First-principles data

With DFT (r2SCAN), we obtain for CoAgCu in C2/m an E_form of 0.2 eV atom⁻¹.

With HSE12s, we obtain for a (001) slab of AuAlS2 (gold aluminum sulfide) in C2/c (11.7 Å thin film) a calculated Eg of 2.6 eV.

Calculations on a neutral Ba monovacancy in intermetallic Ba2MgGa4Al3 in P-4m2 (pure-element reservoirs, 30-atom supercell) with PET-MAD-S 1.6 (machine-learned potential) yield a defect formation energy of 3.4 eV.

With SOGGA11, we obtain for a substitutional Sb impurity at the Sn site in intermetallic PdAuSn4 in P4/mmm (substitution level 1/16) (remark: doubtful: it includes the strain energy of another functional's geometry) a ΔE_sub of 0.4 eV.

Calculations on a substitutional Zr impurity at the Sc site in ScIn2GaN4 (scandium indium gallium nitride) in Cm (substitution level 1/4) with DFT (LDA) yield a calculated maximum bandgap in the neighbourhood of the Fermi energy of 0.926 eV and a calculated E_LUMO − E_HOMO of 0.000 eV.

Calculations on the (110) surface of Ru2AlSi in P4/mmm (4.1 Å film) with DFT (r2SCAN) yield a density of states N(E) averaged over approximately EF ± 0.2 eV of 0.900 states/eV per atom.

With DFT (r2SCAN), we obtain for Cd2SiGeP4 in I-4 a shear sound speed (polycrystalline) of 3.100 km/s and a Debye temperature ΘD from the average sound velocity of 367.8 K.

With hybrid DFT (HSE06), we obtain for a (110) slab of intermetallic Pt4Pd5Zn4 in I4/m (20.5 Å thin film) a density of states N(E) averaged over approximately EF ± 0.2 eV of 0.368 states/eV per atom.

Calculations on a (11-20) slab of NiPtO3 (nickel platinum oxide) in R-3 (10.3 Å thin film) with DFT (r2SCAN) (remark: not the ground state) yield a conduction band minimum below the vacuum level of 6.3 eV.

With rSCAN, we obtain for CaAs2 (calcium arsenide) in Pnma a calculated Eg of 0.0 eV.

Calculations on intermetallic CaZnIn in P31m with DFT-PBEsol yield a density of states N(E) averaged over approximately EF ± 0.4 eV of 0.572 states/eV per atom.

Calculations on intermetallic HfAuIn in Cmcm with optB86b-vdW yield a density of states N(E) averaged over approximately EF ± 0.2 eV of 0.400 states/eV per atom.

With MACE-MPA-0 (machine-learned potential), we obtain for a (110) slab of intermetallic Li2CdTl in F-43m (4.8 Å thin film) a surface energy of 0.5 J m-2.

Calculations on the (110) surface of Mn3Co2 in C2/m (8.8 Å film) with SG4 (remark: doubtful: it includes the strain energy of another functional's geometry) yield a surface energy of 3.8 J m-2.

With r2SCAN+D3(BJ), we obtain for neutral Pt on the Nb site in HfNbPtS6 (hafnium niobium platinum sulfide) in P3m1 (calculated in a cell of 36 atoms) an average displacement of first-nearest-neighbor atoms away from the defect site of -0.051 Å and a maximum change in position of a host atom of 0.273 Å.

Calculations on neutral N at an interstitial site in intermetallic PdGa5 in I4/mcm (Pd-rich case, periodic cell with 24 atoms) with BEEF-vdW (remark: doubtful: it includes the strain energy of another functional's geometry) yield a defect formation energy of 1.2 eV.

Calculations on a (110) slab of intermetallic RhInBi in F-43m (16.0 Å thin film) with DFT (LDA) (remark: doubtful: it includes the strain energy of another functional's geometry) yield a surface energy of 1.0 J m-2.

With MACE-MPA-0 (machine-learned potential), we obtain for Cs8AgAuBr6 in Immm a shear sound speed (polycrystalline) of 0.963 km/s and a Debye temperature ΘD from the average sound velocity of 86.75 K.

With DFT (r2SCAN), we obtain for a neutral F monovacancy in InCdGaF6 (indium cadmium gallium fluoride) in P312 (calculated in a cell of 27 atoms) an average displacement of first-nearest-neighbor atoms away from the defect site of 0.130 Å and a maximum change in position of a host atom of 0.430 Å.

With LAK, we obtain for RhSb3Se3S5 in Cm a density of states N(E) averaged over approximately EF ± 0.4 eV of 0.365 states/eV per atom.

Calculations on a (010) slab of Ga2SeTe2 in Cc (14.0 Å thin film) with DFT (LDA) yield a calculated Eg of 0.8 eV. In the lab, bulk Ga2SeTe2 (defect zincblende, vacancies without long-range order, F-43m) shows a band gap of 1.27 eV (optical transmission and reflectance).

Calculations on intermetallic Ru5Ir6Co in Immm with r2SCAN+rVV10 yield a density of states N(E) averaged over approximately EF ± 0.4 eV of 0.918 states/eV per atom, a spin polarization near EF of -6.76 % and a largest local spin magnetic moment μ_spin of 1.920 Bohr magnetons.

Calculations on a neutral Ge-on-Si antisite (site 2 of 5) in Ge2Si5C in P3m1 (32-atom cell) with DFT (r2SCAN) yield an average displacement of first-nearest-neighbor atoms away from the defect site of 0.029 Å and a maximum change in position of a host atom of 0.045 Å.

Calculations on HfVO4 (hafnium vanadium oxide) in I41md with SevenNet-0 (machine-learned potential) yield a volume per atom of 12 Å3/atom.

Calculations on a (0001) film of V (ca. 11 Å thick) with DFT-PBEsol yield a density of states N(E) averaged over approximately EF ± 0.2 eV of 1.538 states/eV per atom.

Calculations on a (100) slab of intermetallic Fe5Ni7 in C2/m (5.3 Å thin film) with PBEsol+SOC yield an electron work function of 4.8 eV.

Calculations on Sr2InGa3O8 (strontium indium gallium oxide) in R-3m with r2SCAN+D3(BJ)-ATM yield an E_form of -2.2 eV atom⁻¹.

With DFT-PBEsol, we obtain for a neutral N monovacancy in Sc4CN in P2/m (pure-element reservoirs, 24-atom supercell) a defect formation energy of 4.5 eV.

With hybrid DFT (HSE06), we obtain for neutral Ca on the Al site in CaPt2AlGe (calcium platinum aluminum germanide) in P4/nmm (calculated in a cell of 30 atoms) a density of states N(E) averaged over approximately EF ± 0.4 eV of 0.419 states/eV per atom.

With SCAN, we obtain for TiRuSi (titanium ruthenium silicide) in P-62m (remark: doubtful: the average over energy may be far from the value at the Fermi level itself, and can even change the other way) a density of states N(E) averaged over approximately EF ± 0.4 eV of 0.616 states/eV per atom.

With DFT (r2SCAN), we obtain for Ba2SiGeTe6 in P1 a volume per atom of 38 Å3/atom.

Calculations on a (010) slab of Sc6SiSe5 in C2/m (11.5 Å thin film) with DFT-PBEsol yield a surface energy of 0.9 J m-2.